* Mg3WN3 (space group Cmcm): DFT-PBEsol Debye temperature from elastic constants 559.9 K
* Be2Nb (space group P6/mmm): DFT-PBEsol Debye temperature from elastic constants 724.5 K
* NaCdP (space group P6_3/mmc): DFT-PBEsol Debye temperature from elastic constants 258.3 K
* Sc2SnP (space group R-3m): DFT-HSE06 Debye temperature from elastic constants 370.9 K
* MgZrIrRh (space group F-43m): DFT-PBEsol Debye temperature from elastic constants 336.4 K
* MoP (space group P6_3/mmc): PET-OMAD-S (machine-learned potential) Debye temperature from elastic constants 560.6 K; vs measured: MoP (hexagonal WC-type, P-6m2): Debye temperature 573 K (single crystal, calorimetric, specific heat)
* SiO2 (space group C222_1), pressurized to 4 GPa: DFT-r2SCAN Debye temperature from elastic constants 414.3 K; vs measured: SiO2 (amorphous) at ambient pressure: Debye temperature 495 K (from elastic constants)
* Rb3Ag3Sb2 (space group R-3m): DFT-PBEsol Debye temperature from elastic constants 136.5 K
* CaCu2GeS4 (space group I222): DFT-HSE06 Debye temperature from elastic constants 267.6 K
* LiLaTe2 (space group P-3m1): DFT-PBEsol Debye temperature from elastic constants 197.8 K
* NaCuS (space group P6_3/mmc): DFT-PBEsol Debye temperature from elastic constants 347.9 K
* BeCd2Zn5S8 (space group R3m): DFT-PBEsol Debye temperature from elastic constants 322.1 K